r2SCAN run on CaCo₂Si in #166 finished: dNN(Co–Si) = 2.34 Å, dNN(Ca–Co) = 2.75 Å
r2SCAN+rVV10 run on La4AsSe3 in Cmmm finished: L* value = 46, a* = -10, color parameter b* = -9, colour coordinate C* (CIELAB) = 13
r2SCAN+rVV10 run on C₁₀H₇ClN₄ in #2 finished: cell volume per atom = 10.5 Å^3/atom [experimental value: volume 10.65 Å³/atom (293 K, diffraction)]
r2SCAN run on C15 CaAl₂ finished: unscreened Drude ħω_p = 6.01 eV, energy of the lowest-lying plasmon = 13.26 eV, −ε1/ε2 at 633 nm = 0.44, fraction of incident sunlight absorbed by an opaque specimen = 33 %, daylight transmission at 10 nm thickness = 29 %, interband ε2 averaged over 800–2500 nm = 28
r2SCAN run on YNbB₃ in #11 finished: calculated bandgap energy = 0.00 eV
r2SCAN run on Sc₄Ir₂PdGa in #166 finished: L* value = 67, a* = 3, color parameter b* = 3, colour coordinate C* (CIELAB) = 4
r2SCAN+rVV10 run on MnTl₂SnPo₄ in #121, 119Sn nuclear gamma resonance (NGR) spectrum finished: isomer shift (IS) at the Sn site relative to CaSnO₃ or SnO₂ = 2.06 mm/s, quadrupole splitting ΔEQ of Sn = -0.10 mm/s, main component Vzz of the EFG tensor at Sn = 1.22 ×10²¹ V/m², tin electric field gradient (EFG) asymmetry parameter = 0.00
r2SCAN shifted to the HSE06 gap run on HfO2 in P21212 finished: index of refraction along a at a wavelength of 589 nm = 2.10, refractive index along the b axis at 589 nm = 2.19, refractive index n in the crystallographic c direction at λ = 589 nm = 2.20 [experimental value: HfO2 (phase not stated): refractive index 1.95 (infrared)]